1. orthorhombic Sc14HfTi (Amm2, orthorhombic), neutral V_Sc center (site 1 of 7), 32-atom cell: HISS average DOS within approximately ±0.4 eV of the Fermi level 1.106 states/eV per atom
2. monoclinic BaMn2Bi2 (P21/m, monoclinic): HSE06 (remark: not the ground state; doubtful: it relaxed to a cell whose proportions differ from the given one's by over 8%) average DOS within approximately ±0.4 eV of the Fermi level 0.156 states/eV per atom, spin polarisation in the vicinity of the Fermi level -7.45 %, largest local magnetic moment (spin contribution) 4.743 μ_B [observed: BaMn2Bi2 (I4/mmm): ordered moment 3.83 μB (for Mn, at 4 K, by neutron diffraction, on a single crystal)]
3. monoclinic BaTiV2O8 (C2/m, monoclinic): r2SCAN direction-averaged hole mass m_h (harmonic mean) 2.250 m_e, G_Hill 31.39 GPa, aggregate Young's modulus Y (VRH) 79.03 GPa, Poisson's ratio from the Hill-averaged bulk and shear moduli 0.259, longitudinal wave speed c_L in a polycrystal 5.075 km s⁻¹
4. tetragonal Co3Ga2 (P4/mmm, tetragonal): PET-OMat-S (machine-learned potential) cell volume per atom 11.8 Å^3/atom
5. orthorhombic BaZnSe2 (Pnma, orthorhombic): PBEsol cell volume per atom 28.4 Å^3/atom
6. orthorhombic Ag2SnSSe2 (Cmc21, orthorhombic), (010) surface plane, 3.6 Å film: PBEsol surface energy per unit area 0.27 J/m^2
7. MgSc5Ni4 (P4/mmm), (110) surface, 8.9 Å film: PBEsol WF 3.48 eV
8. ScPtAg (P4/nmm), (001) surface, 8.7 Å film: r2SCAN+SOC average DOS within approximately ±0.2 eV of the Fermi level 0.723 states/eV per atom
9. tetragonal Fe4Pt (I4/m, tetragonal), (110) surface plane, 9.2 Å film: r2SCAN+rVV10 (remark: doubtful: it includes the strain energy of another functional's geometry) surface energy per unit area 3.00 J/m^2
10. Rh12Bi6Te17Se (P1): r2SCANh theoretical HOMO-LUMO gap 0.000 eV
11. AsP3 (Pm), sheet, 2 layers: HSE12 theoretical E_g (direct) 2.139 eV
12. Sc6Rh5Ge (Immm): r2SCAN+D3(BJ) average DOS within approximately ±0.4 eV of the Fermi level 0.443 states/eV per atom